DFT results

## SnS2 (space group I41/amd), Be substituting for Sn, 1 in 8
HSE results
theoretical widest gap near the Fermi level: 1.069 eV
theoretical gap between filled and empty levels: 0.000 eV
measured: undoped SnS2 (berndtite, P-3m1): band gap 2.1 eV

## In4N2PSb (space group P1)
DFT-LDA results
density of states within about 0.4 eV of the Fermi level: 0.210 states/eV per atom

## FeRhCoGa (space group F-43m), (110) surface, 6.2 Å film
GGA-PBEsol results
net magnetic moment: 1.14 μB per atom

## EuCl2 (space group Pnma), (010) surface, 6.6 Å film
r²SCAN results
theoretical band gap: 1.42 eV

## zircon-type LuVO4, substitutional silver impurity at the vanadium site (Ag_V), 16.7% Ag
r2SCANh+SOC results
theoretical widest gap near the Fermi level: 2.175 eV
theoretical gap between filled and empty levels: 1.420 eV
measured: undoped LuVO4 (I41/amd): band gap 3.79 eV (normal-incidence reflectance maximum)

## Sc3BiTe2, (001)-oriented slab, about 12 Å thick (on the ordered crystal's own axes), with S for the outermost Te
GGA-PBEsol results
mean distance to the nearest neighbour: 2.749 Å
height between the outermost atoms: 10.10 Å
distance from a replaced site to the nearest atom of the rest of the film: 2.529 Å

## CoFe (space group Cmme), (010) surface, 5.9 Å film
DFT-LDA results
remark: doubtful: it includes the strain energy of another functional's geometry
surface energy: 3.09 J/m²

## Ni5GaSe2, neutral antisite selenium on the gallium sublattice (Se_Ga) in a sheet, 32-atom cell
HSE results
theoretical gap between filled and empty levels: 0.000 eV